Calculations on a (100) slab of PdSe2 in Pa-3, No. 205 (9.3 Å film) with DFT-PBE yield a work function of 4.78 eV. Experimentally, PdSe2 (puckered pentagonal layered, Pbca) has a work function of 4.88 eV (film, 20 layers, Kelvin probe force microscopy).